Computed values

cubic LaAlO3 (Pm-3m) was studied in DFT (r2SCAN), where its net moment equals 0.00 μB/atom. scheelite LuPO4 was studied in DFT (r2SCAN), where its bulk modulus equals 183 GPa. Experimentally, LuPO4 (I41/amd) has a bulk modulus of 169.3 GPa (Hill average of elastic constants measured by Brillouin scattering).